* Hg₃PtSn₈ [Pm3̄m]: DFT-r2SCAN volume per atom 27.5 A^3/atom
* BaSrTeBr2 [P2/m]: HSE06+D3(BJ) volume per atom 37.3 A^3/atom
* ZnIn2SnP4 [I-42m]: MACE-MPA-0 (machine-learned potential) volume per atom 25.0 A^3/atom
* epsilon-InSe [P6̄m2], pressure: 4 GPa: r²SCAN+D3(BJ) volume per atom 26.6 A^3/atom
* Cd3Zn5S8 [P3m1]: DFT-r2SCAN volume per atom 21.6 A^3/atom
* Ga₂AsSb [Cm]: DFT-PBEsol volume per atom 25.5 A^3/atom
* Mg₅ZnSe [P4/mmm]: r²SCAN+rVV10 volume per atom 21.7 A^3/atom
* MoCo [P4/mmm], +1% biaxial strain parallel to (001): DFT-PBEsol volume per atom 12.6 A^3/atom
* layered LiCoO₂ [R3̄m], ε_[11̄00] = +3.6%, uniaxial: PBEsol+U volume per atom 8.0 A^3/atom; vs experimental value: unstrained LiCoO2 (R-3m): volume = 8.04 Å³/atom (298 K, diffraction)
* Sr4AsSbBr2 [P2/m]: DFT-r2SCAN volume per atom 35.2 A^3/atom
* Pb₂Ge₂STe₃ [R3m], +3.6% biaxial strain parallel to (0001): PET-OMat-S (machine-learned potential) volume per atom 30.8 A^3/atom
* CdSn₂Br₆ [C2/m]: SCAN+rVV10 volume per atom 30.1 A^3/atom